DFT results

monoclinic magnesium tetraphosphide (space group C2/c) | HSE06 | computed bandgap energy 1.6 eV
monoclinic RbLiBe2Cl6 (rubidium lithium beryllium chloride) (space group C2/c) | PBE | computed bandgap energy 5.3 eV
rhombohedral lead nickel tungstate (space group R3) | r2SCAN+U | computed bandgap energy 2.9 eV
Cr2NbN3 (space group Immm) | r2SCAN | computed bandgap energy 0.0 eV
rhombohedral intermetallic CsK2Au3Bi2 (space group R-3m) | HSE06 | computed bandgap energy 1.2 eV
orthorhombic silver perrhenate (space group Cmcm) | HSE06 | computed bandgap energy 3.8 eV
TlOs(PO4)2 (space group P-3) | HSE06 | computed bandgap energy 2.3 eV
rhombohedral V2SF2 (space group R3m) | r2SCAN | computed bandgap energy 1.8 eV
Zr2Nb6C7 (space group Fm-3m) | r2SCAN | computed bandgap energy 0.0 eV
tetragonal LiIrF4 (lithium iridium fluoride) (space group I-42m) | r2SCAN+U | computed bandgap energy 1.9 eV
MnP-type iron(II) sulfide (space group Pnma) | r2SCAN+rVV10 | computed bandgap energy 0.0 eV [lab value: FeS (hexagonal troilite, P-62c): band gap = 0.04 eV]
zinc-blende cadmium sulfide (space group F-43m) | HSE06 with spin-orbit coupling | computed bandgap energy 2.1 eV [lab value: band gap = 2.53 eV (zincblende, 0 K, direct)]
cubic LiAg3HfSe4 (lithium silver hafnium selenide) (space group P-43m) | HSE06 | computed bandgap energy 2.2 eV
orthorhombic BaCdGa4O8 (barium cadmium gallium oxide) (space group Imm2) | HSE06 | computed bandgap energy 4.0 eV
U2NiP2 (space group P63/mmc) | r2SCAN | computed bandgap energy 0.0 eV
Ti2VFe4Al (space group R-3m) | HSE06 | computed bandgap energy 0.5 eV
monoclinic AcCuNb2O7 (actinium copper niobium oxide) (space group P2/m) | HSE06 | computed bandgap energy 2.5 eV
tetragonal Na2HgO2H2 (space group I4/mmm) | r2SCAN+rVV10 | computed bandgap energy 3.0 eV
hexagonal ScRu3B2 (scandium ruthenium boride) (space group P6/mmm) | r2SCAN | computed bandgap energy 0.0 eV
tetragonal PbPdF4 (lead palladium fluoride) (space group I4/mcm) | HSE06 | computed bandgap energy 3.0 eV
monoclinic OsBP5 (space group Pc) | HSE06 | computed bandgap energy 1.6 eV
Rb3V3O8 (space group P-3m1) | HSE06 | computed bandgap energy 2.8 eV
rhombohedral Ba2OSe (space group R-3m) | r2SCAN+rVV10 | computed bandgap energy 2.0 eV
tetragonal ReRu2B3 (rhenium ruthenium boride) (space group I4_1md) | r2SCAN | computed bandgap energy 0.0 eV